| Formula | Symmetry | System | Method | Remark | Result | experiment |
|---|---|---|---|---|---|---|
| orthorhombic Mo2RhNi5 | Amm2, #38 | - | PET-OMat-S (machine-learned potential) | without LO-TO splitting | top zone-centre optical mode 264 cm-1 | - |
| bcc Sb | - | at 1 GPa | HSEsol | - | computed band gap 0.00 eV | Sb (amorphous) at ambient pressure: band gap = 0.1 eV |
| trigonal Nb2Ti3V4 | P-3m1, #164 | +1% (0001) biaxial strain | HISS | - | DOS near EF (about ±0.2 eV) 0.518 states/eV per atom; strain-induced change in total energy 3.485 meV/atom; avg. in-plane stress (+ = tension) 3.481 GPa | - |
| trigonal Rb2LiCrI6 | P-3m1, #164 | -1.5% (0001) biaxial strain | MS0 | - | net magnetic moment μ 0.30 Bohr magnetons per atom | - |
| orthorhombic Fe3B | Pnma, #62 | - | DFT-r2SCAN | - | net magnetic moment μ 1.80 Bohr magnetons per atom | - |
| trigonal Hf4SnS6Se4 | P3m1, #156 | at 0.5 GPa | r2SCANh | - | computed minimum direct band gap 2.168 eV | - |
| Na3Mn2AsO6 | C2/m | on the lattice of Na3Mn2SbO6 | DFT-HSE06 | - | computed band gap 2.53 eV | - |
| tetragonal Li3In | I4/mmm, #139 | - | WC | - | DOS near EF (about ±0.2 eV) 0.405 states/eV per atom; average electron speed at the Fermi level 8.348 10⁵ m/s | - |
| CoNiSi2 | Pmn21 | +5.4% shear strain between [010] and [001] | BEEF-vdW | - | DOS near EF (about ±0.4 eV) 0.422 states/eV per atom | - |
| cubic ZrPdCuTl | F-43m, #216 | - | SevenNet-0 (machine-learned potential) | - | G_VRH 14.45 GPa; Young's modulus (Voigt–Reuss–Hill average) 41.87 GPa; elastic tensor component C11 137.0 GPa; elastic tensor component C12 134.3 GPa; elastic tensor component C44 41.87 GPa; polycrystalline Poisson's ratio ν (Hill average) 0.448 | - |
| tetragonal ordered In0.6Ga0.4Sb | I-4m2, #119 | under +4.5% shear between [110] and [001] | DFT-PBEsol | - | strain-induced change in total energy 6.108 meV/atom; shearing stress 1.358 GPa | - |
| tetragonal FePt6Pd | I4/mmm, #139 | - | MACE-MPA-0 (machine-learned potential) | - | atomic volume 15.3 Å^3/atom | - |
| ZrPtS4 | I41md | - | DFT-r2SCAN | - | DOS near EF (about ±0.4 eV) 0.324 states/eV per atom | - |
| Lu4AlSiNO8 | P21/c | - | DFT-PBEsol | without LO-TO splitting | top zone-centre optical mode 1029 cm-1 | - |
| hexagonal Ti6SnBi2 | P-62m, #189 | in the Zr6SnBi2 lattice | DFT-PBEsol | - | bulk modulus B 39 GPa | - |
| triclinic Ag3AuCd2O8 | P-1, #2 | under biaxial strain of -3.6% in the (010) plane, other dimensions fixed | DFT-PBEsol | - | electron band mass 2.54 m_e | - |
| rhombohedral In5Ga2PSb6 | R3m, #160 | - | DFT-PBEsol | - | atomic volume 31.5 Å^3/atom | - |
| NiAs-type PtSn | P63/mmc | +0.75% biaxial strain in the (11-20) plane | BLYP | - | computed band gap 0.00 eV | unstrained PtSn (B8_1, P63/mmc): band gap = 0 eV (a metal, no gap) |
| tetragonal WPt4Ni3 | I4/mmm, #139 | - | PET-OMat-S (machine-learned potential) | without LO-TO splitting | top zone-centre optical mode 222 cm-1 | - |
| Rb2CdPbTe4 | I-42m | - | BEEF-vdW | - | elastic tensor component C44 5.10 GPa; polycrystalline Poisson's ratio ν (Hill average) 0.282; speed of sound (longitudinal, polycrystalline) 2.159 km/s; polycrystalline shear wave velocity 1.190 km/s; Debye temperature ΘD from the average sound velocity 115.5 K | - |
| Zn2SSe | P3m1 | - | r2SCANh | - | computed minimum direct band gap 2.726 eV | - |
| AuSbS2 | Pnma | - | HSE06+D3 | - | absorption edge at α = 10 μm⁻¹ 2.194 eV; power reflection coefficient at 589 nm 36.77 %; index of refraction at 589 nm 4.058; imaginary part of the refractive index at 589 nm 0.297; index of refraction at 193 nm 2.039; imaginary part of the refractive index at 193 nm 1.777 | - |
| cubic TiIr2 | Fd-3m, #227 | - | optB88-vdW | - | formation energy from the elements -0.38 eV/atom | - |
| monoclinic ZrNbSe4 | P2/m, #10 | +1.5% [001] uniaxial strain | rev-vdW-DF2 | - | DOS near EF (about ±0.2 eV) 0.447 states/eV per atom; strain-induced change in total energy 1.632 meV/atom; uniaxial tensile stress (negative in compression) 1.628 GPa | - |
| orthorhombic PtNi4Zn | Cmmm, #65 | ferromagnetic | r2SCAN-L | - | net magnetic moment μ 0.35 Bohr magnetons per atom | - |
| CaAg6Ge2 | P4/mmm | - | r2SCAN-L | - | atomic volume 19.4 Å^3/atom | - |
| tetragonal ordered In0.5Al0.5P | P-4m2, #115 | at 2 GPa | DFT (LDA) | - | computed minimum direct band gap 1.638 eV | In0.5Al0.5P (alloy, F-43m): smallest direct gap = 2.69 eV (film, 5 K) |
| monoclinic ordered SnCd2Se1.5Te1.5 | Cm, #8 | - | DFT-HSE06 | - | computed band gap 1.24 eV | - |
| monoclinic Ag4PdCu3 | C2/m, #12 | - | DFT-PBEsol | - | DOS near EF (about ±0.2 eV) 0.278 states/eV per atom | - |
| tetragonal RbCaCl3 | P4/mbm, #127 | in the RbSrCl3 lattice | PBE0 | - | computed minimum direct band gap 6.965 eV | - |
| orthorhombic ordered Hf1.5Ti0.5Fe | Amm2, #38 | - | rVV10 | - | DOS near EF (about ±0.2 eV) 1.105 states/eV per atom; spin polarisation in the vicinity of the Fermi level -8.19 %; maximum site-projected spin moment 0.430 μ_B | - |
| Ta3ReS6Se2 | Imm2 | +1.5% biaxial strain in the (010) plane | r2SCAN+D3(BJ) | - | DOS near EF (about ±0.4 eV) 0.357 states/eV per atom; strain-induced change in total energy 6.948 meV/atom; avg. in-plane stress (+ = tension) 3.734 GPa | - |